First-principles data

- orthorhombic tridymite (silica) (space group C222_1), uniaxial strain ∥ [001]: -1%: DFT (r2SCAN) (remark: without LO-TO splitting) maximum zone-center phonon frequency (no LO-TO splitting) 1261 cm^-1; vs lab value: unstrained SiO2 (P42/mnm): highest zone-centre phonon 966.2 cm⁻¹ (Raman)
- LiLuNiSn (space group F-43m), biaxially strained by +1% in the (001) plane: OFR2 E(ε) − E(0) 1.777 meV per atom, average in-plane stress (tensile positive) 1.871 GPa